rhombohedral barium titanate (No. 160) / DFT-r2SCAN / volume per atom: 13.0 Å³/atom [experiment: volume 12.84 Å³/atom (diffraction)]
Cr3B7O13Br (F-43c) / r2SCAN+U / volume per atom: 9.3 Å³/atom [experiment: volume 9.30 Å³/atom (diffraction)]
Mg16Sb8N23F (No. 1), (10-1) face / DFT-r2SCAN (remark: may be polar) / surface formation energy: 1.46 J m-2
SmYGe2 (P21/m) / DFT-r2SCAN (remark: 4f levels left out) / calculated E_gap: 0.00 eV
SrNbO3 (No. 14) / DFT-r2SCAN / calculated E_gap: 0.14 eV
La4Si4O13 (No. 4), (100) face / DFT-r2SCAN / surface formation energy: 0.85 J m-2
zinc fluoride (ZnF2) (No. 122) / a hybrid's calculation of manganese's light (HSE06 ΔSCF on r2SCAN+U's structure, scaled to measurement) / E_em(Mn²⁺): 2.35 eV
Li2BaSrGa2N4 (No. 4), (101) face, slab: large / the study of adsorption in HSE06 (starting from r2SCAN's structures) (remark: at this coverage) / ΔE_H* (HSE06): -0.90 eV
Ni2AlSi (No. 4) / DFT-r2SCAN / total magnetic moment per atom: 0.00 μ_B/atom
NiRu3Os6Cu6Zn2H2 (No. 156) / DFT-r2SCAN / average surface energy of the equilibrium crystal shape: 0.62 J m-2 / percentage area of the main crystallographic form in the equilibrium habit: 82 % / particle flatness (Wulff model): 8.41 / particle elongation (Gibbs–Wulff construction): 1 / equilibrium morphology sphericity: 0.48
Sc6Pd7Al17 (Fm-3m) / DFT-r2SCAN / E_f: -0.76 eV/atom
ScRu3Be2Al6 (No. 191), (20-21) face / DFT-PBEsol / electron work function: 4.46 eV